{"compound": "Au₂Ni₃Sn₂", "space_group": "R3̄m, rhombohedral", "method": "r2SCAN", "electrical resistivity at 300 K [μΩ·cm]": 12.8}
{"compound": "Al₅Ge", "space_group": "Cmmm, orthorhombic", "method": "PBEsol", "electrical resistivity at 300 K [μΩ·cm]": 6.4}
{"compound": "MgAgSb", "space_group": "F-43m", "method": "PBEsol", "electrical resistivity at 300 K [μΩ·cm]": 23.9}
{"compound": "CaZn₂", "space_group": "Fd3̄m, cubic", "method": "r2SCAN", "electrical resistivity at 300 K [μΩ·cm]": 16.7}
{"compound": "BaPtAl₂", "space_group": "R3m, rhombohedral", "method": "PBEsol", "electrical resistivity at 300 K [μΩ·cm]": 56.9}
{"compound": "TiZrTa₂N₄", "space_group": "Pmm2, orthorhombic", "method": "PBEsol", "electrical resistivity at 300 K [μΩ·cm]": 23.3}
{"compound": "MgTaPt₂", "space_group": "P4/mmm, tetragonal", "method": "PBEsol", "electrical resistivity at 300 K [μΩ·cm]": 8.9}
{"compound": "Sc₂SiTe", "space_group": "R3m, rhombohedral", "method": "r2SCAN", "remark": "doubtful", "electrical resistivity at 300 K [μΩ·cm]": 35.4}
{"compound": "LaRu₂Sb₂", "space_group": "I4/mmm, tetragonal", "method": "PBEsol", "electrical resistivity at 300 K [μΩ·cm]": 37.0}
{"compound": "Nb₂V₃Al", "space_group": "R3̄m, rhombohedral", "method": "r2SCAN", "remark": "doubtful", "electrical resistivity at 300 K [μΩ·cm]": 110.8}
{"compound": "TaZr₃Mo₃Al", "space_group": "R3, rhombohedral", "method": "PBEsol", "remark": "doubtful", "electrical resistivity at 300 K [μΩ·cm]": 129.5}
{"compound": "TiCuZnGa", "space_group": "Pmmm, orthorhombic", "method": "r2SCAN", "electrical resistivity at 300 K [μΩ·cm]": 19.9}
{"compound": "Y₃Ru₂Cu", "space_group": "P4/mmm, tetragonal", "method": "PBEsol", "electrical resistivity at 300 K [μΩ·cm]": 12.7}
{"compound": "Y₃CuSi₂Al₃", "space_group": "P6̄2m, hexagonal", "method": "r2SCAN", "electrical resistivity at 300 K [μΩ·cm]": 36.2}
{"compound": "TaWMo₂N₄", "space_group": "Pmm2, orthorhombic", "method": "PBEsol", "electrical resistivity at 300 K [μΩ·cm]": 30.2}
{"compound": "PdNiAgIn₂", "space_group": "P3m1, trigonal", "system": "under an applied pressure of 4 GPa", "method": "r2SCAN", "electrical resistivity at 300 K [μΩ·cm]": 10.0}
{"compound": "Au2AgGa", "space_group": "P4/mmm", "system": "on the lattice of Pd2AgGa", "method": "r2SCAN", "electrical resistivity at 300 K [μΩ·cm]": 5.6}
{"compound": "Sc₃HfAl₈", "space_group": "P3m1, trigonal", "method": "r2SCAN", "electrical resistivity at 300 K [μΩ·cm]": 23.8}
{"compound": "Au₃Al", "space_group": "P6̄m2, hexagonal", "method": "PBEsol", "electrical resistivity at 300 K [μΩ·cm]": 9.4}
{"compound": "Co2AgSi2", "space_group": "P4/mbm", "system": "on the lattice of Co2CuSi2", "method": "r2SCAN", "electrical resistivity at 300 K [μΩ·cm]": 10.2}
{"compound": "Zr₃AuAl₃Si₂", "space_group": "P6̄2m, hexagonal", "method": "PBEsol", "remark": "doubtful", "electrical resistivity at 300 K [μΩ·cm]": 172.5}
{"compound": "Sr₂Y", "space_group": "I4/mmm, tetragonal", "method": "PBEsol", "electrical resistivity at 300 K [μΩ·cm]": 122.1}
{"compound": "ZrTa₂NbSi₂", "space_group": "Cm, monoclinic", "method": "r2SCAN", "electrical resistivity at 300 K [μΩ·cm]": 34.5}
{"compound": "LaCo₂B₂", "space_group": "I4/mmm, tetragonal", "system": "under biaxial strain of -2% in the (001) plane", "method": "r2SCAN", "electrical resistivity at 300 K [μΩ·cm]": 21.1, "experimental value": "unstrained LaCo2B2 (I4/mmm): resistivity 70 μΩ cm (polycrystal, 300 K, DC four-probe)"}
{"compound": "CuPtSb", "space_group": "F4̄3m, cubic", "method": "r2SCAN", "electrical resistivity at 300 K [μΩ·cm]": 26.8}
{"compound": "HfPt2Cu", "space_group": "P4/mmm", "method": "r2SCAN", "electrical resistivity at 300 K [μΩ·cm]": 25.6}
{"compound": "Rh₂Cu", "space_group": "I4/mmm, tetragonal", "system": "in the Au₂Cu lattice", "method": "r2SCAN", "electrical resistivity at 300 K [μΩ·cm]": 33.0}
{"compound": "Ti2TaSi6", "space_group": "C222", "method": "PBEsol", "electrical resistivity at 300 K [μΩ·cm]": 12.4}
{"compound": "Mo2Al", "space_group": "Cmcm", "method": "PBEsol", "electrical resistivity at 300 K [μΩ·cm]": 18.8}
{"compound": "TaTiN2", "space_group": "Cmc21", "system": "on the lattice of TaWN2", "method": "PBEsol", "electrical resistivity at 300 K [μΩ·cm]": 30.4}
{"compound": "Mo₂AuC", "space_group": "R3m, rhombohedral", "method": "PBEsol", "electrical resistivity at 300 K [μΩ·cm]": 41.9}
{"compound": "AlTi", "space_group": "Cmme", "method": "r2SCAN", "electrical resistivity at 300 K [μΩ·cm]": 48.5, "experimental value": "AlTi (P4/mmm): resistivity 31 μΩ cm (295 K)"}